* Li2BaCaH6 (Fm-3m): PBEsol (remark: doubtful) static dielectric constant 90
* MgZnS2 (#115): PBE static dielectric constant 8
* scheelite-type YVO4: PBE static dielectric constant 18; vs measured: YVO4 (I41/amd): static permittivity 11.03 (polycrystal, microwave TE01δ resonator)
* AlBN2 (#26): PBEsol static dielectric constant 10
* TiSiN2O (#9): PBEsol static dielectric constant 9
* HfTiO4 (Pmc21): PBEsol static dielectric constant 15; vs measured: HfTiO4 (phase not stated): static permittivity 34.6 (ceramic, furnace-cooled (low) form)
* rhombohedral perovskite LaAlO3: PBE static dielectric constant 29; vs measured: static permittivity 23 (perovskite, ceramic, at microwave frequency)
* RhTaO4 (#109): PBEsol (remark: doubtful) static dielectric constant 24
* Ga3BP4 (#215): PBE static dielectric constant 13
* NaAgRe2O8 (#82): PBEsol static dielectric constant 8
* Ca2WSeO8 (#82): PBE static dielectric constant 11
* w-BAs: PBEsol (remark: doubtful) static dielectric constant 10
* Zn4HfSnO8 (F-43m): PBEsol (remark: doubtful) static dielectric constant 13
* K4BrCl3 (Pm-3m): PBEsol static dielectric constant 6
* La2YAlO6 (R-3): PBE static dielectric constant 33
* ScAlSb2 (#160): PBE (remark: doubtful) static dielectric constant 14
* ZrGeO4 (#65): PBEsol static dielectric constant 24
* Hf2ZrSi3N8 (#1): PBEsol static dielectric constant 20
* ScAlN2 (#25): PBEsol (remark: doubtful) static dielectric constant 49
* CaWO4 (I41/a): PBE static dielectric constant 11; vs measured: static permittivity 10 (ceramic, microwave frequency)
* xenotime YPO4: PBE static dielectric constant 9; vs measured: static permittivity 8.1 (xenotime, natural mineral)
* ZrPI (#156): PBE+D3(BJ) static dielectric constant 20
* CdSc2Se4 (#111): PBE static dielectric constant 10
* SnSiGeN4 (#6): r²SCAN static dielectric constant 10
* InGaS2 (Pmn21): PBEsol static dielectric constant 17
* SiGe3C4 (P-43m): PBEsol static dielectric constant 11
* Zn4TeS3 (#215): PBEsol (remark: doubtful) static dielectric constant 10
* CaMgO4 (#14): PBEsol static dielectric constant 10
* NaSrP (P-62m): PBEsol (remark: doubtful) static dielectric constant 18
* Al4P3As (#8): PBEsol static dielectric constant 11
* t-ZrO2: PBEsol static dielectric constant 50; vs measured: static permittivity 26 (tetragonal, ceramic, 298 K, at 100 kHz)
* ScGaO3 (#161): PBEsol static dielectric constant 18